Co₂Fe₀.₅Zr₀.₅Al [Fm3̄m], randomly mixed alloy by r2SCAN meta-GGA -> atomic volume 13 A^3/atom
BaIr0.5Rh0.5In2 [Cmcm], random alloy by r2SCAN meta-GGA -> atomic volume 26 A^3/atom
CaAl3.6Ga0.4O7 [C2/c], random alloy by r2SCAN meta-GGA -> atomic volume 13 A^3/atom
ZrTaTe4 [C2/m] by r2SCAN+rVV10 -> atomic volume 29 A^3/atom
Ba₂NiO₄ [I4/mmm] by r2SCAN+U -> atomic volume 15 A^3/atom
LiTl2AsS4 [Fddd] by r2SCAN+rVV10 -> atomic volume 26 A^3/atom
AlPt₃ [I4/mcm] by r2SCAN meta-GGA -> atomic volume 15 A^3/atom
Hf₂N₂Zr [R3̄m] by r2SCAN meta-GGA -> atomic volume 14 A^3/atom
ZrFeP₀.₇₅Si₀.₂₅ [Pnma], randomly mixed alloy by r2SCAN meta-GGA -> atomic volume 15 A^3/atom
Nb₃Te₀.₇₅Sb₀.₂₅ [Pm3̄n], randomly mixed alloy by r2SCAN meta-GGA -> atomic volume 18 A^3/atom
Sr2Cu(BO3)2 [P21/c] by r2SCAN meta-GGA -> atomic volume 12 A^3/atom; vs experiment: volume 12.26 Å³/atom (diffraction)
LiBH₄·H₂O [P2₁/c] by r2SCAN+rVV10 -> atomic volume 9 A^3/atom
YMn₀.₅Ti₀.₅O₃ [Pnma], randomly mixed alloy by r2SCAN+U -> atomic volume 12 A^3/atom
As₂F₁₂Ra [P1] by r2SCAN+rVV10 -> atomic volume 15 A^3/atom
Ba₂Ir₀.₂₆₇Sn₀.₇₃₃O₄ [I4/mmm], randomly mixed alloy by r2SCAN meta-GGA -> atomic volume 16 A^3/atom
Sc₀.₂₅Ga₁.₇₅O₃ [C2/m], randomly mixed alloy by r2SCAN meta-GGA -> atomic volume 11 A^3/atom
V₀.₂₆₇Ta₀.₇₃₃Ru [P4/mmm], randomly mixed alloy by r2SCAN meta-GGA -> atomic volume 15 A^3/atom
MgSb2F12 [C2] by r2SCAN+rVV10 -> atomic volume 13 A^3/atom
Ca(H2PO4)2·H2O [P-1] by r2SCAN+rVV10 -> atomic volume 10 A^3/atom; vs experiment: volume 10.47 Å³/atom (diffraction)
Bi₂OS₂ [P4/nmm] by r2SCAN+rVV10 -> atomic volume 22 A^3/atom
W₀.₃₈₁Hf₀.₆₁₉Se₂ [P3̄m1], randomly mixed alloy by r2SCAN+rVV10 -> atomic volume 24 A^3/atom
Ca₀.₉₁₇Ni₀.₀₈₃Nb₂O₆ [Pbcn], randomly mixed alloy by r2SCAN+U -> atomic volume 12 A^3/atom
In₂Pt₂Sr₃ [Pbcm] by r2SCAN meta-GGA -> atomic volume 28 A^3/atom
N₅Ti₄ [I4/m] by r2SCAN meta-GGA -> atomic volume 10 A^3/atom